Within r2SCAN+rVV10, orthorhombic Bi2TeSe2 [Immm, no. 71] is found to have an atomic volume of 33.4 A^3/atom. As measured, Bi2TeSe2 (R-3m) has a volume of 29.43 Å³/atom (diffraction).
Within r2SCAN+rVV10, orthorhombic LiBaPuSe3 [Cmcm, no. 63] is found to have a conduction-band effective mass along c of 5.8 m_e, an electron effective mass along [010] of 28 m_e and an effective electron mass in the a direction of 29 m_e.
triclinic BaC2O4 [P-1, no. 2] was studied in DFT (r2SCAN), where its occupation n_5p per Ba atom equals 6.0, its barium 5p band centre (filled states only, valence band top at zero) equals -10.55 eV, its occupation n_2p per C atom equals 1.9, its carbon 2p band centre (filled states only, valence band top at zero) equals -6.26 eV, its occupation n_2p per O atom equals 4.8 and its oxygen 2p band centre (filled states only, valence band top at zero) equals -3.11 eV.
Ni2RhPtGe2 [P4mm] was studied in DFT (r2SCAN), where its occupation n_4s per Ge atom equals 1.4, its band center ε_4s − EF of occupied Ge states equals -9.89 eV, its occupation n_4p per Ge atom equals 2.9 and its band center ε_4p − EF of occupied Ge states equals -4.58 eV.